GeSi3O8 [Immm] was studied in optB88-vdW, where its theoretical E_g^dir equals 3.974 eV.
Ca2BiNbO6 [Amm2] (on the lattice of Pb2BiNbO6) was studied in PBE, where its theoretical E_g^dir equals 2.349 eV.
rocksalt SrTe was studied in GLLB-SC, where its theoretical E_g^dir equals 4.247 eV. When SrTe (Fm-3m) is measured, the smallest direct gap is 3.6 eV (optical spectroscopy).
Within HSE06@PBE, ordered K0.5Li0.5NbS3 [R32, #155] (remark: doubtful: the gap is so narrow that the bands may be crossed or inverted) is found to have a theoretical E_g^dir of 0.032 eV.
Within HSE06@PBE, fergusonite TaYO4 [C2/c, #15] is found to have a theoretical E_g^dir of 6.049 eV. As measured, it has a band gap of 5.0 eV (transmittance).
Hf3TiO8 [Amm2] was studied in PBE, where its theoretical E_g^dir equals 2.946 eV.
rhombohedral perovskite NbKO3 (+1.6% (0001) biaxial strain, out-of-plane dimension fixed) was studied in GW (G₀W₀@PBE), where its theoretical E_g^dir equals 5.105 eV.
K2AuSbCl6 [Fm-3m] was studied in PBE, where its theoretical E_g^dir equals 1.551 eV.